Computed values

[HSEsol] Nb2W2CN2 (space group No. 1): calculated bandgap energy = 0.00 eV
[DFT-r2SCAN] H4SnNBr3 (space group R3): E_f = -0.72 eV/atom
[DFT-PBEsol] CrCo3 (space group No. 139) (remark: doubtful): net magnetization = 0.38 μ_B/atom
[DFT-PBEsol] RuCo2Ni (space group No. 8), under biaxial strain of +3% in the (010) plane: net magnetization = 0.90 μ_B/atom
[HSE06+D3] Zn3SiSe2F6 (space group P-3m1), on the lattice of Zn3SiS2F6: nearest-neighbor distance averaged over all atoms = 1.941 angstrom, average of the 3 shortest interatomic distances from the Se site = 2.293 angstrom
[HSE12s+SOC] Sr2ZrPt3Sb4 (space group No. 115), under biaxial strain of +2.4% in the (001) plane: calculated bandgap energy = 0.00 eV
[OFR2] Na2Co2TeO6 (space group C2/m): net magnetization = 0.55 μ_B/atom
[DFT-PBEsol] CdPbHg4Se2Te4 (space group No. 5): E_f = -0.18 eV/atom
[DFT-PBEsol] ScNbO4 (space group P-4m2), on the lattice of YNbO4: calculated bandgap energy = 1.90 eV; vs observed: ScNbO4 (P2/c): optical gap = 4.8 eV (from a fit with excitons, not a Tauc plot, at room temperature, by diffuse reflectance, on a powder)
[HSE06+D3(BJ)] C5H8NO3PS (space group P21/c), at 4.5 GPa (remark: without LO-TO splitting): highest phonon wavenumber at q = 0 (without LO–TO splitting) = 3275 1/cm
[r2SCAN+D3(BJ)] C2H6Cd (space group No. 14) (remark: without LO-TO splitting): highest phonon wavenumber at q = 0 (without LO–TO splitting) = 3129 1/cm
[DFT-PBEsol] full-Heusler ZrCo2Ga: bulk elastic modulus = 184 GPa
[optPBE-vdW] In2SnP (space group No. 194): calculated bandgap energy = 0.00 eV
[PET-OMat-S (machine-learned potential)] Pd9Ni2Au (space group P4/mmm): mean atomic volume = 14.9 A^3/atom
[DFT-r2SCAN] PbCdSn4S6 (space group No. 10), at 6 GPa: mean atomic volume = 22.3 A^3/atom
[DFT-PBEsol] SnGe5SeTe5 (space group No. 8), uniaxially strained by -1.5% along [001]: strain-induced change in total energy = 1.348 meV/atom, σ (uniaxial, tension positive) = -1.054 GPa
[vdW-DF-cx] W2Ta2S5Te3 (space group No. 156): N(E) within ~0.4 eV of EF = 0.455 states/eV per atom
[DFT-r2SCAN] Si5C2Ge3 (space group R3m), +6.75% shear strain between [11-20] and [1-100]: N(E) within ~0.2 eV of EF = 0.128 states/eV per atom, strain-induced change in total energy = 13.16 meV/atom, stress in shear = 3.799 GPa
[DFT-r2SCAN] MnP-type MoAs (space group No. 62), uniaxially strained by -0.75% along [010]: N(E) within ~0.2 eV of EF = 0.542 states/eV per atom, strain-induced change in total energy = 0.497 meV/atom, σ (uniaxial, tension positive) = -1.413 GPa
[rigid-ion Morse (force field)] Ba4Zr3TiO12 (space group No. 123), at 4 GPa: mean atomic volume = 14.0 A^3/atom
[DFT (LDA)] HfNiAgAl (space group No. 216): E_f = -0.23 eV/atom
[PET-OMAD-S (machine-learned potential)] Ag2CdSnSSe3 (space group No. 38): mean atomic volume = 26.4 A^3/atom
[DFT (LDA)] Pu4SeS3 (space group No. 221), under biaxial strain of +0.8% in the (001) plane: mean atomic volume = 21.3 A^3/atom
[PET-MAD-S 1.6 (machine-learned potential)] ZrTa7C4 (space group No. 6) (remark: without LO-TO splitting): highest phonon wavenumber at q = 0 (without LO–TO splitting) = 651 1/cm
[DFT-r2SCAN] Hg2Cd3Se4Te (space group No. 44), lattice parameters set to Hg2Zn3Se4Te values: calculated smallest valence-to-conduction band gap at the same k-point = 0.328 eV
[r2SCAN+D3(BJ)] CTe2 (space group No. 62): mean atomic volume = 34.9 A^3/atom
[CHGNet 0.3.0 (machine-learned potential)] USSe (space group No. 62), uniaxially strained by +1% along [100]: mean atomic volume = 21.7 A^3/atom
[r2SCAN+rVV10] Pt3PdGe4 (space group No. 6), lattice parameters set to Pt3NiGe4 values: calculated bandgap energy = 0.00 eV
[DFT (LDA)] YNiAl4Ge2 (space group No. 166) (remark: doubtful: it includes the strain energy of another functional's geometry): E_f = -0.54 eV/atom
[MACE-MPA-0 (machine-learned potential)] HfPd2In (space group No. 123), under biaxial strain of +1.6% in the (001) plane: strain-induced change in total energy = 4.786 meV/atom, average in-plane stress (tensile positive) = 2.599 GPa
[BLYP] α-NiMoO4, under biaxial strain of +1.6% in the (100) plane: net magnetization = 0.33 μ_B/atom
[DFT (LDA)] Sn2Pb3Si3 (space group No. 38), under biaxial strain of +1.5% in the (001) plane (remark: doubtful: the k-mesh, or the interpolation on it, may be too coarse): N(E) within ~0.2 eV of EF = 0.151 states/eV per atom